Computed values

At the r²SCAN level, hexagonal AgCuAl2O4 (P-6m2, no. 187) shows a dω/dP of the highest-frequency phonon of 4.8 cm-1/GPa, a Grüneisen constant of the highest-frequency vibration of 1.01, a minimum mode Grüneisen parameter for frequencies at or above 50 cm-1 of -2.5 and a K0 of 176 GPa.
According to r²SCAN, hexagonal Hf2S (P63/mmc, no. 194) has a dω/dP of the highest-frequency phonon of 4.1 cm-1/GPa, a Grüneisen constant of the highest-frequency vibration of 1.78, a minimum mode Grüneisen parameter for frequencies at or above 50 cm-1 of 0.4 and a K0 of 139 GPa.
At the r²SCAN level, AlTaO4 (C2/m) shows a dω/dP of the highest-frequency phonon of 5.5 cm-1/GPa, a Grüneisen constant of the highest-frequency vibration of 1.16, a minimum mode Grüneisen parameter for frequencies at or above 50 cm-1 of -0.87 and a K0 of 201 GPa.
At the r²SCAN level, trigonal Sr3Ga3Ge2TaO14 (P321, no. 150) shows a dω/dP of the highest-frequency phonon of 4.8 cm-1/GPa, a Grüneisen constant of the highest-frequency vibration of 0.59, a minimum mode Grüneisen parameter for frequencies at or above 50 cm-1 of -1.3 and a K0 of 101 GPa.
According to r²SCAN, tetragonal YCo4B4 (P42/nmc, no. 137) has a dω/dP of the highest-frequency phonon of 5.8 cm-1/GPa, a Grüneisen constant of the highest-frequency vibration of 1.64, a minimum mode Grüneisen parameter for frequencies at or above 50 cm-1 of 0.3 and a K0 of 233 GPa.
At the r2SCAN+rVV10 level, tetragonal MnGeOSe (P4/nmm, no. 129) shows a dω/dP of the highest-frequency phonon of 3.0 cm-1/GPa, a Grüneisen constant of the highest-frequency vibration of 0.17, a minimum mode Grüneisen parameter for frequencies at or above 50 cm-1 of -1.5 and a K0 of 46 GPa.
At the r²SCAN level, hexagonal Al7C3N3 (P63mc, no. 186) shows a dω/dP of the highest-frequency phonon of 4.7 cm-1/GPa, a Grüneisen constant of the highest-frequency vibration of 0.98, a minimum mode Grüneisen parameter for frequencies at or above 50 cm-1 of -0.24 and a K0 of 181 GPa.
According to r2SCAN+rVV10, rhombohedral Cd4TeSe3 (R3m, no. 160) has a dω/dP of the highest-frequency phonon of 5.1 cm-1/GPa, a Grüneisen constant of the highest-frequency vibration of 1.30, a minimum mode Grüneisen parameter for frequencies at or above 50 cm-1 of 0.6 and a K0 of 51 GPa.
According to r²SCAN, tetragonal Co3Ni4 (I4/mmm, no. 139) has a dω/dP of the highest-frequency phonon of 2.8 cm-1/GPa, a Grüneisen constant of the highest-frequency vibration of 2.11, a minimum mode Grüneisen parameter for frequencies at or above 50 cm-1 of 1.7 and a K0 of 222 GPa.
According to r²SCAN, cubic Y2Pt2O7 (Fd-3m, no. 227) has a dω/dP of the highest-frequency phonon of 5.0 cm-1/GPa, a Grüneisen constant of the highest-frequency vibration of 1.55, a minimum mode Grüneisen parameter for frequencies at or above 50 cm-1 of 0.74 and a K0 of 212 GPa.
At the r²SCAN level, CdGeAsP (I212121) shows a dω/dP of the highest-frequency phonon of 8.4 cm-1/GPa, a Grüneisen constant of the highest-frequency vibration of 1.59, a minimum mode Grüneisen parameter for frequencies at or above 50 cm-1 of -1.7 and a K0 of 67 GPa.
According to r2SCAN+rVV10, CdIn4Sb4Se (R3m) has a dω/dP of the highest-frequency phonon of 5.4 cm-1/GPa, a Grüneisen constant of the highest-frequency vibration of 1.21, a minimum mode Grüneisen parameter for frequencies at or above 50 cm-1 of 0.8 and a K0 of 46 GPa.
At the r2SCAN+rVV10 level, La3Se4 (I-43d) shows a dω/dP of the highest-frequency phonon of 3.5 cm-1/GPa, a Grüneisen constant of the highest-frequency vibration of 1.50, a minimum mode Grüneisen parameter for frequencies at or above 50 cm-1 of 0.5 and a K0 of 71 GPa.
At the r²SCAN level, rhombohedral AgCoS2 (R-3m, no. 166) shows a dω/dP of the highest-frequency phonon of 4.0 cm-1/GPa, a Grüneisen constant of the highest-frequency vibration of 0.96, a minimum mode Grüneisen parameter for frequencies at or above 50 cm-1 of -1.0 and a K0 of 97 GPa.
At the r²SCAN level, CsCl-type LaHg shows a dω/dP of the highest-frequency phonon of 4.0 cm-1/GPa, a Grüneisen constant of the highest-frequency vibration of 2.90, a minimum mode Grüneisen parameter for frequencies at or above 50 cm-1 of 2.9 and a K0 of 56 GPa.
According to r²SCAN, Ta2AlC MAX phase has a dω/dP of the highest-frequency phonon of 3.3 cm-1/GPa, a Grüneisen constant of the highest-frequency vibration of 1.02, a minimum mode Grüneisen parameter for frequencies at or above 50 cm-1 of 1.0 and a K0 of 208 GPa. When it is measured, the bulk modulus is 251 GPa (MAX phase).
At the r²SCAN level, ZnMoO4 (P-1) shows a dω/dP of the highest-frequency phonon of 4.8 cm-1/GPa, a Grüneisen constant of the highest-frequency vibration of 0.33, a minimum mode Grüneisen parameter for frequencies at or above 50 cm-1 of -1.5 and a K0 of 70 GPa.
At the r2SCAN+rVV10 level, rhombohedral Ca2N (R-3m, no. 166) shows a dω/dP of the highest-frequency phonon of 9.4 cm-1/GPa, a Grüneisen constant of the highest-frequency vibration of 0.77, a minimum mode Grüneisen parameter for frequencies at or above 50 cm-1 of 0.6 and a K0 of 35 GPa. When it is measured, the bulk modulus is 45 GPa (synchrotron powder XRD in a diamond-anvil cell at room temperature).
At the r2SCAN+rVV10 level, tetragonal LaAgSb2 (P4/nmm, no. 129) shows a dω/dP of the highest-frequency phonon of 4.6 cm-1/GPa, a Grüneisen constant of the highest-frequency vibration of 2.00, a minimum mode Grüneisen parameter for frequencies at or above 50 cm-1 of 1.2 and a K0 of 68 GPa. When it is measured, the bulk modulus is 74 GPa (powder, synchrotron XRD in a diamond anvil cell).
According to r²SCAN, tetragonal SnGeO4 (I41md, no. 109) has a dω/dP of the highest-frequency phonon of 6.0 cm-1/GPa, a Grüneisen constant of the highest-frequency vibration of 1.53, a minimum mode Grüneisen parameter for frequencies at or above 50 cm-1 of -4.3 and a K0 of 211 GPa.
At the r²SCAN level, hexagonal MnNiAs (P-62m, no. 189) shows a dω/dP of the highest-frequency phonon of 4.4 cm-1/GPa, a Grüneisen constant of the highest-frequency vibration of 2.05, a minimum mode Grüneisen parameter for frequencies at or above 50 cm-1 of 1.4 and a K0 of 117 GPa.
According to r²SCAN, cubic Cu6MgO8 (Fm-3m, no. 225) has a dω/dP of the highest-frequency phonon of 6.7 cm-1/GPa, a Grüneisen constant of the highest-frequency vibration of 1.62, a minimum mode Grüneisen parameter for frequencies at or above 50 cm-1 of -0.9 and a K0 of 148 GPa.
At the r2SCAN+U level, In2CrVO6 (R3) shows a dω/dP of the highest-frequency phonon of 5.4 cm-1/GPa, a Grüneisen constant of the highest-frequency vibration of 1.59, a minimum mode Grüneisen parameter for frequencies at or above 50 cm-1 of 0.29 and a K0 of 191 GPa.
At the r²SCAN level, orthorhombic MnAlSi (Pnma, no. 62) shows a dω/dP of the highest-frequency phonon of 3.8 cm-1/GPa, a Grüneisen constant of the highest-frequency vibration of 1.38, a minimum mode Grüneisen parameter for frequencies at or above 50 cm-1 of 1.1 and a K0 of 191 GPa.